Computed values

1. Mo3TaS8 (No. 187): GFN1-xTB (tight binding) (remark: doubtful: it relaxed to a cell whose proportions differ from the given one's by over 8%) theoretical electronic band gap 0.00 eV
2. TaNbO4 (No. 47), +2.4% uniaxial strain along [010]: r2SCAN meta-GGA theoretical electronic band gap 0.00 eV
3. Pt3Se4Te2 (No. 12), at 1.5 GPa: HSE06 hybrid DFT theoretical electronic band gap 0.00 eV
4. In2PAs (No. 156), +1% biaxial strain in the (0001) plane: DFT-LDA (remark: doubtful: the gap is so narrow that the bands may be crossed or inverted) theoretical electronic band gap 0.02 eV
5. MgCdO2 (No. 156): WC theoretical electronic band gap 0.78 eV
6. HfTiSe2Te2, 2D sheet, -1% biaxial strain in its plane: DFT (PBEsol) theoretical electronic band gap 0.00 eV
7. GaAlPAs (No. 160): HSE06@PBE theoretical electronic band gap 1.93 eV
8. Ti2VTa2C5 (No. 166), +3% biaxial strain in the (0001) plane: DFT (PBEsol) theoretical electronic band gap 0.00 eV
9. Hf5NbCN5 (No. 156), at 16 GPa: r2SCAN meta-GGA theoretical electronic band gap 0.00 eV
10. CoPtNi4Cu2 (No. 156), at 2.5 GPa: DFT (PBEsol) theoretical electronic band gap 0.00 eV
11. PtCdC2 (No. 129): DFT (PBE) theoretical electronic band gap 0.00 eV
12. Cd4Hg2SeS5 (No. 156), +4.5% biaxial strain in the (11-20) plane, other dimensions held: HSEsol (remark: doubtful: the step to a band edge, which was taken from another method's bands, may not hold here) theoretical electronic band gap 0.72 eV
13. B1 magnesium sulphide: GW (G₀W₀@PBE) theoretical electronic band gap 4.20 eV
14. Cd2BeS2Se (No. 156): HSE06 hybrid DFT theoretical electronic band gap 1.85 eV
15. WMoS4, 2D sheet, +1.5% biaxial strain in its plane: WC theoretical electronic band gap 1.37 eV
16. scandium aluminate (No. 12), on the lattice of ScGaO3: DFT (PBEsol) theoretical electronic band gap 4.03 eV
17. Hf3MoN2 (No. 9): DFT-LDA theoretical electronic band gap 0.00 eV
18. Na2H3CO4F (No. 11), -1% biaxial strain in the (010) plane: DFT (PBEsol) theoretical electronic band gap 5.09 eV
19. MnPtS4 (P2/m): rev-vdW-DF2 theoretical electronic band gap 0.00 eV
20. SnGeBi4Te8, 2D sheet: GLLB-SC theoretical electronic band gap 1.17 eV
21. LaNi2Ge2 (No. 139): vdW-DF-cx theoretical electronic band gap 0.00 eV [lab value: band gap = 0 eV (a metal, no gap)]
22. In3P2As (No. 44): HSE06 hybrid DFT theoretical electronic band gap 0.86 eV
23. PbZrO2Br2 (No. 99): HSE06@PBE theoretical electronic band gap 3.10 eV
24. ZrTiI8 (No. 5), -1.5% biaxial strain in the (100) plane, other dimensions held: HSE06 hybrid DFT theoretical electronic band gap 1.92 eV
25. TiCuAl2 (No. 44), +1.5% uniaxial strain along [010]: DFT (PBEsol) theoretical electronic band gap 0.00 eV
26. Na2SeO4 (Fddd): LAK theoretical electronic band gap 3.98 eV
27. Hf3N2 (No. 160), -0.75% biaxial strain in the (0001) plane: DFT (PBE) theoretical electronic band gap 0.00 eV
28. lanthanum trifluoride (No. 221): GW (G₀W₀@PBE) (remark: doubtful) theoretical electronic band gap 9.90 eV [lab value: LaF3 (P-3c1): band gap = 11.2 eV (at an unstated temperature)]
29. TaNb3V2N6 (No. 156), +1.5% biaxial strain in the (0001) plane, other dimensions held: r2SCAN meta-GGA theoretical electronic band gap 0.00 eV
30. wurtzite indium(III) phosphide: PBE0 theoretical electronic band gap 2.03 eV [lab value: InP (P63mc): band gap = 1.42 eV (nanostructure, 300 K, photoluminescence)]
31. CdPbSSe (No. 160), +0.8% biaxial strain in the (0001) plane: HSE06 hybrid DFT theoretical electronic band gap 1.03 eV
32. In4PAsSb2 (No. 8), +3% biaxial strain in the (001) plane, other dimensions held: PBE+D3(BJ) theoretical electronic band gap 0.00 eV